Computed values

compound	space group	system	measured	theory	result
RuCoCuAl	P4mm, No. 99	shear strain of +6.75% between the [001] and [110] directions	-	r²SCAN	net magnetic moment μ 0.54 μB/atom
HfIrPd	Cmcm	-	-	GGA-PBEsol	lowest q = 0 optical phonon frequency ν_opt (minus sign if imaginary) 40.29 cm⁻¹
CuAu-I-type PtMn	-	-	ordered moment = 4.3 μB (powder, for Mn, 295 K, neutron diffraction)	OFR2	maximum spin magnetic moment on a single atom 3.723 Bohr magnetons
Hg₂SiS₄	I-42m, No. 121	-	-	r²SCAN	formation energy -0.45 eV/atom
PdCu₄	P4₂/m, No. 84	-1.2% biaxial strain parallel to (001)	-	PET-MAD-S 1.6 (machine-learned potential)	strain-induced change in total energy 1.401 meV atom⁻¹; mean biaxial stress (tension positive) -1.612 GPa
Te2O3F2	P-1	-	-	HSE06+BSE	median optical transition energy 6.746 eV
CrCu₂ZnN	P4/mmm, No. 123	-1.5% biaxial strain parallel to (001)	-	GGA-PBEsol	volume per atom 11.0 A^3/atom
La₄Ag₂InGa	R-3m, No. 166	-	-	PET-OMat-S (machine-learned potential)	modulus of rigidity (Hill average) 13.79 GPa; Hill-averaged Young's modulus 37.68 GPa; C11 67.77 GPa; C12 42.11 GPa; C13 30.25 GPa; C33 80.37 GPa
Ta₃CrAl₂C₂	P3m1, No. 156	+3% biaxial strain parallel to (0001)	-	GGA-PBEsol	N(E) within ~0.2 eV of EF 0.448 states/eV per atom; strain-induced change in total energy 25.08 meV atom⁻¹; mean biaxial stress (tension positive) 9.114 GPa
Cu₂PbS₃	Cc, No. 9	-	-	GGA-PBEsol	formation energy -0.25 eV/atom
LiGe₂P₃	Imm2, No. 44	-	-	GGA-PBEsol	lowest q = 0 optical phonon frequency ν_opt (minus sign if imaginary) 64.88 cm⁻¹
GeSi₇	Cm, No. 8	-0.8% biaxial strain parallel to (010)	-	Tersoff (force field)	volume per atom 20.1 A^3/atom